Computed values

| compound | space group | system | theory | result | lab value |
|---|---|---|---|---|---|
| Hf3SSe5 | P3m1, No. 156 | - | rVV10 | mean atomic volume 25.2 Å^3/atom | - |
| C3Sc2Ti4 | C2/m, No. 12 | with the lattice vectors of Zr4Sc2C3 | PBEsol | mean density of states in a window of roughly ±0.2 eV centred on E_F 0.827 states/eV per atom | - |
| 4Hb-tantalum disulphide | - | - | r2SCAN+D3(BJ) | mean atomic volume 19.2 Å^3/atom | TaS2 (Fmm2): volume 35.06 Å³/atom (diffraction) |
| B2Fe3Pt | Fmm2, No. 42 | with the lattice vectors of Fe3NiB2 | optB86b-vdW | mean density of states in a window of roughly ±0.2 eV centred on E_F 0.724 states/eV per atom; spin polarisation near the Fermi level -26.83 %; largest atomic spin magnetic moment 1.913 Bohr magnetons | - |